First-principles data

CuYAs2 (#139) was studied in DFT (r2SCAN), where its mean atomic volume equals 18.8 A^3/atom. Measurements on CuYAs2 (P4/nmm) find a volume of 18.67 Å³/atom (293 K, diffraction). Within DFT (r2SCAN), RuNiP (#129) is found to have a formation energy per atom of -0.59 eV/atom.